formula & space group & system & theory & result & lab value \\
\hline
Bi2NiO5 & P21/c & - & r2SCAN+U+rVV10 & volume 12.9 Å³/atom & - \\
Nb8Si & Cmcm & - & DFT-r2SCAN & density 8.05 g/cm³; energy above competing phases 50 meV/atom; cohesive energy 6.40 eV/atom; states at Fermi level 0.85 per eV per atom & - \\
Ga2MoO6 & P-31m & - & DFT-r2SCAN & calculated least direct gap 2.35 eV & - \\
MgMoO4 & Cmcm & no spin & DFT-r2SCAN & volume 13.1 Å³/atom & MgMoO4 (C2/m): volume 13.23 Å³/atom (293 K, diffraction) \\